Within DFT-r2SCAN, CaTa2O6 in Pbcn is found to have a volume per atom of 12.6 Å3/atom. As measured, CaTa2O6 (Pnma) has a volume of 12.41 Å³/atom (diffraction).

ordered ZnSe<sub>0.75</sub>S<sub>0.25</sub> in R3m, rhombohedral was studied in DFT-r2SCAN, where its volume per atom equals 21.9 Å3/atom.

Within r2SCAN+rVV10, Zr<sub>4</sub>VMo<sub>12</sub>SbO<sub>48</sub> in P3, trigonal is found to have a volume per atom of 14.8 Å3/atom.

Within DFT-r2SCAN, Ta<sub>9</sub>Au<sub>2</sub> in I4/mmm, tetragonal is found to have a volume per atom of 17.8 Å3/atom.

K<sub>18</sub>Cd<sub>17</sub>As<sub>18</sub> in P-6m2, hexagonal (no spin) was studied in DFT-r2SCAN, where its volume per atom equals 30.2 Å3/atom.

Within DFT-HSE06, Li<sub>2</sub>NdAlO<sub>4</sub> in I-42m, tetragonal is found to have a volume per atom of 10.8 Å3/atom.

Within HSE06+D3, AlSbO<sub>3</sub> in R-3, rhombohedral is found to have a volume per atom of 13.3 Å3/atom.

Within r2SCAN+rVV10, BaLa<sub>7</sub>As<sub>6</sub>S<sub>2</sub> in Pmmm, orthorhombic is found to have a volume per atom of 29.2 Å3/atom.

MgVSi2O6 in C2/c was studied in DFT-r2SCAN, where its volume per atom equals 10.3 Å3/atom.

Au<sub>5</sub>Bi<sub>2</sub>Sb<sub>4</sub> in P-3m1, trigonal was studied in r2SCAN+D4, where its volume per atom equals 24.4 Å3/atom.

scandium(III) nitride (ScN) in P6<sub>3</sub>/mmc, hexagonal was studied in DFT-r2SCAN, where its volume per atom equals 11.4 Å3/atom. Measurements on ScN (Fm-3m) find a volume of 11.46 Å³/atom (diffraction).

OsC<sub>2</sub>O<sub>2</sub>I<sub>2</sub> in Cc, monoclinic was studied in r2SCAN+rVV10, where its volume per atom equals 22.1 Å3/atom.

BiRhWO6 in P3 was studied in DFT-r2SCAN, where its volume per atom equals 13.1 Å3/atom.

Pd4InAl in P21/m was studied in r2SCAN+rVV10, where its volume per atom equals 15.3 Å3/atom.

Ni<sub>2</sub>HfRe<sub>3</sub>O<sub>12</sub> in Cmmm, orthorhombic was studied in DFT-r2SCAN, where its volume per atom equals 11.0 Å3/atom.

Within DFT-r2SCAN, Y3Nb2Si3 in P63/mcm is found to have a volume per atom of 20.4 Å3/atom.